Calculated properties

GGA-PBEsol predicts that GaLuO3 (P3m1) (-2.4% (0001) biaxial strain) (remark: doubtful) has a volume of 11.9 Å³/atom.
GGA-PBEsol predicts that MoSi (Cmmm) has a density of states within about 0.2 eV of the Fermi level of 0.708 states/eV per atom.
GGA-PBE gives NiCoFe2 (P3m1) a net moment of 1.83 μB/atom.
rVV10 predicts that InTe (Fm-3m) has a calculated band gap of 0.00 eV. Measurements on InTe (I4/mcm) find a band gap of 0.22 eV (polycrystal, optical absorption).